When the (11-20) surface of Al<sub>2</sub>BP<sub>2</sub>As [P3m1] (5.5 Å film) is calculated with HSE06 hybrid DFT, the computed band gap is 0.23 eV. When a slab model of the (100) surface of PdRhAs (about 8 Å thick (on the ordered crystal's own axes), with Ir for the outermost Rh) is calculated with PBEsol+DMFT, the maximum long-time d-shell magnetic moment in the paramagnetic phase is 0.044 μB, the max. instantaneous d moment is 1.197 μB and the quasiparticle mass enhancement is 1.036. When the point defect Nb<sub>Ca</sub> in Al<sub>6</sub>Ca<sub>4</sub>O<sub>13</sub> [I-43m] (1 in 8) is calculated with r2SCAN meta-GGA, the computed largest eigenvalue gap in the neighborhood of the Fermi level is 3.092 eV and the computed gap between the highest occupied and lowest unoccupied levels is 0.916 eV. When NbRuCoAg [Pmmm] is calculated with vdW-DF-cx (remark: doubtful: the average over energy may be far from the value at the Fermi level itself, and can even change the other way), the spin polarisation near the Fermi level is -40.98 %. We ran r2SCAN meta-GGA on NiCo<sub>10</sub>Mn [Pmm2] and found that its D(E) averaged from about 0.4 eV below to about 0.4 eV above E<sub>F</sub> is 0.831 states/eV per atom, its spin polarisation near the Fermi level is -62.83 % and its maximum atom-resolved spin moment is 3.025 μB. When MoLiCsO<sub>4</sub> [P6<sub>3</sub>] is calculated with DD-r2SCANH, the computed band gap is 8.56 eV. In experiments on MoLiCsO4 (F-43m), the optical gap is 4.2 eV (single crystal, optical absorption edge). We ran GGA-PBEsol on the point defect Ga<sub>Ge</sub> in Nb<sub>4</sub>GeC<sub>2</sub>Sb [P-6m2] (1 in 4) and found that its energy of substitution is 0.15 eV. We ran rev-vdW-DF2 on a (110) film of Zr2NbIn (about 12 Å thick) and found that its WF is 4.48 eV. When the (110) surface of Co2AgAl3 [P4/mmm] (8.0 Å film) is calculated with DFT-LDA (remark: doubtful: it includes the strain energy of another functional's geometry), the E<sub>surf</sub> is 1.99 J/m². We ran r2SCAN+D3(BJ) on the neutral point defect V<sub>Zr</sub> (site 4 of 4) in NbZr<sub>4</sub>CN<sub>4</sub> [R3m] (30-atom cell, from the pure elements) and found that its formation energy E<sub>f</sub> is 5.33 eV. When the point defect As<sub>Se</sub> (site 1 of 3) in Hg<sub>4</sub>MgSe<sub>5</sub> [F222] (1 in 15) is calculated with BEEF-vdW, the computed gap between the highest occupied and lowest unoccupied levels is 0.000 eV. We ran HSE06 hybrid DFT on Lu4Te3S4 [C2/m] and found that its computed band gap is 2.03 eV. We ran GGA-PBEsol on the (110) surface of W<sub>2</sub>VTa<sub>3</sub> [P4/mmm] (4.5 Å film) and found that its E<sub>surf</sub> is 2.94 J/m². We ran GGA-PBEsol on the point defect S<sub>P</sub> (4-fold site) in GaPt<sub>7</sub>Ca<sub>2</sub>P<sub>3</sub> [F222] (1 in 12) (remark: doubtful: it relaxed to a cell whose proportions differ from the given one's by over 8%) and found that its energy of substitution is 0.19 eV. We ran HSE06+D3 on a sheet of SbS2 [C2/m] (1 layer) and found that its mean nearest-neighbor separation is 2.305 angstrom, its thickness between the outermost atoms is 2.904 angstrom, its cell parameter a is 3.901 angstrom and its unit-cell parameter b is 14.87 angstrom. We ran r2SCAN meta-GGA on the point defect Al<sub>Ga</sub> in Ga<sub>2</sub>BaB<sub>2</sub>O<sub>7</sub> [Cmcm] (1 in 4) and found that its computed largest eigenvalue gap in the neighborhood of the Fermi level is 5.119 eV and its computed gap between the highest occupied and lowest unoccupied levels is 5.119 eV. When the (11-20) surface of BaCaF2 [R-3m] (10.9 Å film) is calculated with r2SCAN+rVV10+SOC, the E<sub>surf</sub> is 0.54 J/m². When the (11-20) surface of ZnCaGe [P6<sub>3</sub>/mmc] (6.4 Å film) is calculated with HSE06 hybrid DFT, the computed band gap is 0.00 eV. When La3IrPd2Sn3 [P-62m] is calculated with PET-OMat-S (machine-learned potential), the minimum optical phonon frequency ω<sub>min</sub> at the Γ point (imaginary modes negative) is 79.31 1/cm. When a neutral Ru vacancy (next to 2 Co, 4 Ge, 4 Ru and 4 Si) in Ru3Co3Ge2Si4 [Amm2] (36-atom cell, from the pure elements) is calculated with r2SCAN meta-GGA, the formation energy E<sub>f</sub> is 0.97 eV. When the (100) surface of Pd<sub>2</sub>Nb<sub>5</sub> [I4/mmm] (6.6 Å film) is calculated with GGA-PBEsol, the E<sub>surf</sub> is 2.71 J/m². We ran r2SCAN+rVV10 on the neutral point defect H<sub>i</sub> in Au<sub>14</sub>MnMg [P4/mmm] (32-atom cell, from the pure elements) (remark: doubtful: it includes the strain energy of another functional's geometry) and found that its formation energy E<sub>f</sub> is 1.02 eV. We ran HSE06 hybrid DFT on the point defect C<sub>N</sub> in HfCaN<sub>2</sub> [R-3m] (1 in 14) and found that its computed largest eigenvalue gap in the neighborhood of the Fermi level is 1.138 eV and its computed gap between the highest occupied and lowest unoccupied levels is 0.000 eV. We ran SevenNet-l3i5 (machine-learned potential) on the neutral point defect V<sub>O</sub> (next to 1 Ge and 2 Sn) in SnGeO<sub>4</sub> [C2/m] (36-atom cell, from the pure elements) and found that its formation energy E<sub>f</sub> is 4.00 eV. We ran GGA-PBEsol on a slab model of the (110) surface of RuCrNbTa (about 11 Å thick, with V for the outermost Cr) and found that its computed band gap is 0.00 eV. When Sn<sub>3</sub>In<sub>2</sub>AlIr<sub>4</sub> [P2/m] is calculated with HSE06 hybrid DFT, the D(E) averaged from about 0.4 eV below to about 0.4 eV above E<sub>F</sub> is 0.261 states/eV per atom and the mixing energy relative to Ir<sub>4</sub>In<sub>3</sub>Sn<sub>3</sub> and Ir<sub>4</sub>Al<sub>3</sub>Sn<sub>3</sub> in the P2/m structure is -22.13 meV/atom. When the (110) surface of PdLiH [P4/mmm] (9.7 Å film) is calculated with GGA-PBEsol (remark: doubtful), the WF is 3.31 eV. When a neutral La vacancy (next to 2 Pt, 1 S and 3 Se) in La6PtSe3S2 [P-1] (36-atom cell, from the pure elements) is calculated with HSE06 hybrid DFT (remark: doubtful: it includes the strain energy of another functional's geometry), the formation energy E<sub>f</sub> is 3.23 eV. When XA-type GaCoMn<sub>2</sub> is calculated with PET-OMat-S (machine-learned potential), the volume per atom is 12.0 Å^3/atom. When the (11-20) surface of Al<sub>6</sub>Cu<sub>2</sub>AgNi [P3m1] (8.3 Å film) is calculated with vdW-DF3-opt1, the computed band gap is 0.00 eV. When the point defect I<sub>Te</sub> in ZnAg<sub>2</sub>SiTe<sub>4</sub> [I-4] (1 in 20) is calculated with HSE06 hybrid DFT, the computed gap between the highest occupied and lowest unoccupied levels is 0.764 eV, the net spin magnetisation per cell is 1 μB and the maximum atom-resolved spin moment is 0.202 μB. When post-perovskite RuCaO<sub>3</sub> is calculated with r2SCAN meta-GGA (remark: doubtful: the cells may be in different spin or electronic states, so their differences needn't come from the stated change), the D(E) averaged from about 0.4 eV below to about 0.4 eV above E<sub>F</sub> is 0.641 states/eV per atom.